Calculated properties

We ran r2SCAN+rVV10 on KLi2Bi (Fm-3m) and found that its volume per atom is 24 Å³ per atom. When Sc₂PtHgSn₂ (R3m) is calculated with hybrid DFT (HSE06), the formation energy is -0.9 eV/atom. We ran r2SCAN+D4 on NO₃Cl (P2₁/m) and found that its formation energy is -0.1 eV/atom. Experiment gives MgO2 (Pa-3) a formation enthalpy of -148.9 kcal/mol (298 K). We ran r2SCANh on MgO₂ (Pa3̄) and found that its formation energy is -1.9 eV/atom. When CsCuZnSe₂ (Cccm) is calculated with hybrid DFT (HSE06), the calculated bandgap energy is 2.5 eV. We ran DD-r2SCANH with spin-orbit coupling on Rb₂NaTlF₆ (Fm3̄m) and found that its calculated bandgap energy is 8.9 eV. When Ca₂SbCl (I4₁/amd) is calculated with r2SCAN+rVV10, the volume per atom is 29 Å³ per atom. We ran HSE06+D3 on PtBrCl (Cm) and found that its net spin moment is 0.0 μB/atom. We ran DFT (r2SCAN) on CaLa₂Ag₂ (P4/mbm) and found that its volume per atom is 30 Å³ per atom. When NaBC₂O₆ (I4̄2d) is calculated with DFT (r2SCAN), the density is 2.22 g/cm3, the energy above the convex hull of competing phases is 64 meV atom⁻¹ and the atomisation energy per atom is 5.71 eV/atom. When Li₂(BF₄)F (I4₁/amd) is calculated with hybrid DFT (HSE06), the calculated bandgap energy is 10.1 eV. Experiment gives NaVO2 (C2/m) an ordered moment of 0.98 μB (powder, for V). We ran r2SCAN+U on α-NaVO₂ and found that its max. atomic moment is 1.52 μ_B and its saturation magnetic polarisation Js is 0.00 T. In experiments on AgI (phase not stated), the cohesive energy is 109 kcal/mol (four-coordinate structure). In experiments on AgI (β, wurtzite, P63mc), the density is 5.67 g/cm³. We ran DFT (r2SCAN) on AgI (Pnma) and found that its density is 5.72 g/cm3, its energy above the convex hull of competing phases is 35 meV atom⁻¹ and its atomisation energy per atom is 2.34 eV/atom. We ran hybrid DFT (HSE06) on PaFe₄P₁₂ (Im3̄) and found that its calculated Eg (direct) is 1.29 eV. When EuCO₃ (P2₁/m) is calculated with hybrid DFT (HSE06), the Eg (HSE06) is 2.75 eV. We ran DFT (r2SCAN) on Ir₃B₂ (P6₃/mmc) and found that its density is 17.03 g/cm3, its atomisation energy per atom is 6.93 eV/atom and its total DOS at the Fermi energy is 0.30 per eV per atom.